Computed values

compound  symmetry  theory  result  lab value
Na2AgNiF6  P21/c  PBE+U  cell length a 5.430 Å; cell parameter along the b axis 5.690 Å; c 10.12 Å; angle between the a and c axes of the conventional cell 122.2 degrees  -
InS (indium monosulfide)  Fm3̄m  DFT-PBEsol  average volume per atom 21.8 Å3/atom  InS (Pnnm): volume 23.29 Å³/atom (diffraction)
HfMoPt8  P-1  DFT-PBEsol  cell length a 4.833 Å; cell parameter along the b axis 4.838 Å; c 7.363 Å; ρ 19.86 g/cc; mean nearest-neighbour (NN) spacing 2.744 Å; minimum first-shell distance around Mo 2.754 Å  -
ordered W₀.₂₅Mo₀.₇₅N  P3̄m1  DFT-PBE  bulk modulus B 359 GPa  -